Computed values

cobalt(II) antimonate (P4₂/mnm, tetragonal) | r2SCAN+U+rVV10 | magnetic moment 0.00 μB per atom
NaMgBO3 (C2/c) | AFQMC on cohesion (with the RPA's size correction) | cohesive energy by AFQMC 5.49 eV per atom | share of the cohesive energy that comes from correlation 29 %
RbNa₂VO₄ (Pmn2₁, orthorhombic) | DFT (r2SCAN) | density 3.16 g/cm³ | energy above competing phases 14 meV/atom | cohesive energy 4.71 eV/atom
SrCoO3 (P4/mmm) | r2SCAN+U | volume 11.2 Å³ per atom; vs experiment: SrCoO3 (Pm-3m): volume 11.23 Å³/atom (diffraction)
MgFe₂SiN₄ (Pmn2₁, orthorhombic) | DFT (r2SCAN) | density 4.15 g/cm³ | energy above competing phases 46 meV/atom | cohesive energy 5.07 eV/atom
defect chalcopyrite zinc indium telluride | DFT (r2SCAN) | electronic permittivity by r2SCAN 8.74
Sc₂ZnGa (Fm3̄m, cubic) | the RPA on formation and cohesion (on PBEsol's orbitals) | formation energy by the RPA -0.54 eV per atom | cohesive energy by the RPA 3.29 eV per atom
SbSeI (Pnma) | optB86b-vdW | volume 33.6 Å³ per atom; vs experiment: volume 31.15 Å³/atom (diffraction)
Yb3As2 (R-3) | DFT-PBE | formation energy -1.11 eV per atom
NbSn₂ (Fddd, orthorhombic) | DFT (r2SCAN) | shear modulus 49 GPa | Young's modulus 127 GPa
Lu₅B₃O₁₂ (P6₃/m, hexagonal) | PBE0 | volume 11.1 Å³ per atom
YAcO₂Cl₂ (Pmc2₁, orthorhombic) | DFT (r2SCAN) | volume 19.6 Å³ per atom
LaSc(BO₃)₂ (R3̄c, rhombohedral) | DFT-PBE | density 4.15 g/cm³ | cohesive energy 7.01 eV/atom
lithium hexahydroxyplatinate (R3̄, rhombohedral) | r2SCAN+rVV10 | formation energy -1.25 eV per atom
paramelaconite (Cu₄O₃) | r2SCAN+rVV10 | formation energy -0.66 eV per atom
Y(OH)F2·H2O (P21/c) | DFT (r2SCAN) | electronic permittivity by r2SCAN 2.59
Ba2Co2O5 (P21/c) | r2SCAN+U | lead of parallel spins over the best other order -202 meV per magnetic atom
PbHgF₄ (R3̄m, rhombohedral) | DFT (r2SCAN) | formation energy -2.08 eV per atom
ThCo₃Ni₂ (P6/mmm, hexagonal) | DFT (r2SCAN) | formation energy -0.20 eV per atom
SrCa2N2 (P-3m1) | AFQMC on cohesion (against r2SCAN) | correction by AFQMC to the cohesive energy -0.23 eV per atom
Mg₅GeSb₂ (R3̄m, rhombohedral) | hybrid DFT (HSE06) | theoretical band gap 0.56 eV
GeS2 (I-42d) | hybrid DFT (HSE06) | theoretical least direct gap 3.85 eV
VPO₃ (P3̄1c, trigonal) | r2SCAN+U | volume 11.4 Å³ per atom
Mg₆SiSb₂Te (P1, triclinic) | DFT-PBE | formation energy -0.37 eV per atom
lutetium orthoborate (P2₁/c, monoclinic) | DFT (r2SCAN) | volume 10.2 Å³ per atom; vs experiment: LuBO3 (R-3c): volume 11.31 Å³/atom (diffraction)
Y₂PtSn (Amm2, orthorhombic), no spin | DFT (r2SCAN) | formation energy -1.06 eV per atom
KSnAs (P63mc) | DFT-PBE | volume 32.6 Å³ per atom; vs experiment: volume 31.13 Å³/atom (diffraction)
LiMoF₄ (C222₁, orthorhombic) | r2SCAN+U | density 3.73 g/cm³
TlSr₂O₃Br (P6̄m2, hexagonal) | DFT (r2SCAN) | volume 20.7 Å³ per atom
CsPbScSe₃ (Cmcm, orthorhombic) | r2SCAN+rVV10 | formation energy -1.36 eV per atom
NaMgSb (P4/nmm, tetragonal) | r2SCAN+rVV10 | volume 27.1 Å³ per atom; vs experiment: volume 27.57 Å³/atom (diffraction)
thallium indium selenide (I4̄m2, tetragonal), element: Tl | a learned potential, harmonic, on a structure that the potential relaxed and DFT didn't | lowest optical phonon at Γ (negative if imaginary) by a learned potential 36 cm⁻¹ | highest phonon at Γ without the LO shift by a learned potential 219 cm⁻¹ | lowest phonon among the waves that double the cell (negative if imaginary) by a learned potential 22 cm⁻¹ | most imaginary phonon (negative, or 0 if there is none) by a learned potential 0 cm⁻¹ | top of the phonon spectrum by a learned potential 249 cm⁻¹ | mean phonon frequency by a learned potential 106 cm⁻¹